DFT results

Al2STe2 in Imm2, on the lattice of Ga2STe2 | hybrid DFT (HSE06) | computed bandgap energy: 3.25 eV
LiZrRhSn in F4̄3m | DFT (PBEsol) | computed bandgap energy: 1.36 eV
YZn3InO6 in R3m, on the lattice of ScZn3InO6 | hybrid DFT (HSE06) | computed bandgap energy: 2.03 eV
AgInSn2 in Pmm2 | hybrid DFT (HSE06) (remark: doubtful: it relaxed to a cell whose proportions differ from the given one's by over 8%) | computed bandgap energy: 0.00 eV
ordered Mg₀.₅Zn₀.₅Se in P4̄m2, at 2 GPa | LC-ωPBE | computed bandgap energy: 7.68 eV
MoRu₂Ni in P6̄m2, at 1.5 GPa | vdW-DF-cx | computed bandgap energy: 0.00 eV
Ba4SbCl5 in Immm, on the lattice of Ba4AsCl5 | DFT (LDA) | computed bandgap energy: 1.02 eV
InGaSe₂Te in Cm, -0.75% biaxial strain in the (001) plane | HSE06+D3(BJ) (remark: doubtful: the run may have ended in a false, metastable or unconverged electronic or spin state) | computed bandgap energy: 0.23 eV
Cd₄Hg₂Se₂TeS₃ in C2 | DSH+SOC | computed bandgap energy: 1.20 eV
Sr₃CaN₂F₂ in R3̄m | vdW-DF3-opt1 | computed bandgap energy: 1.36 eV
ZnGa2SiN4 in I-42m, on the lattice of ZnGa2GeN4 | TASK | computed bandgap energy: 3.33 eV
Ni₄Mg₂In₅Sn in P4̄2m | hybrid DFT (HSE06) | computed bandgap energy: 0.00 eV
CoPdAs in F4̄3m, on the lattice of RuPdAs | r²SCAN+rVV10 | computed bandgap energy: 0.00 eV
ordered Ga₀.₅Al₀.₅Sb in Pmc2₁ | hybrid DFT (HSE06) | computed bandgap energy: 1.09 eV
KLi₂F₃ in I4/mmm | DFT (LDA) | computed bandgap energy: 7.15 eV
Rb2HOCl in P21/m | DFT (r2SCAN) | computed bandgap energy: 4.21 eV
half-Heusler TiIrSb | SCAN | computed bandgap energy: 1.11 eV [expt.: optical gap = 2.4 eV (diffuse reflectance)]
Cu2ZnIn2Se5 in Cm | DFT (LDA) | computed bandgap energy: 0.00 eV
CoGaS in Pmn2₁ | PBEsol+DMFT | computed bandgap energy: 0.00 eV
K₂CaZn₂Te₄ in C2/m | DFT (r2SCAN) | computed bandgap energy: 1.64 eV
WTaAl6 in C2/m | DFT (LDA) | computed bandgap energy: 0.00 eV
AlBP₂ in P4̄m2, -0.5% uniaxial strain along [110] | hybrid DFT (HSE06) | computed bandgap energy: 1.36 eV
Ba₂PtZn in Amm2 | r²SCAN+SOC | computed bandgap energy: 0.00 eV
SnSi₃Ge₂N₈ in Pm | r²SCAN+D3(BJ)-ATM | computed bandgap energy: 3.08 eV
Ti₄AuInN₂ in P6̄m2 | HSEsol | computed bandgap energy: 0.00 eV
CaYB₄ in P6/mmm | hybrid DFT (HSE06) | computed bandgap energy: 0.00 eV
InCdF3 in Pm-3m, on the lattice of InZnF3 | hybrid DFT (HSE06) | computed bandgap energy: 3.79 eV
BaLaZn2Sn2 in P-3m1, on the lattice of BaSrZn2Sn2 | DFT (LDA) | computed bandgap energy: 0.00 eV
rhombohedral BaTiO3 in R3m, +1% uniaxial strain along [11-20] | vdW-DF3-opt2 | computed bandgap energy: 2.24 eV [expt.: unstrained BaTiO3 (perovskite, P4mm): band gap = 3.3 eV (approximate)]
CaHgCl₂ in R3̄m | hybrid DFT (HSE06) | computed bandgap energy: 3.62 eV
Hg₃SeTe₂ in I4̄m2, -2.25% uniaxial strain along [100] | DFT (PBEsol) | computed bandgap energy: 0.00 eV
NbMnPt₂ in I4/mmm | hybrid DFT (HSE06) (remark: not the ground state) | computed bandgap energy: 0.00 eV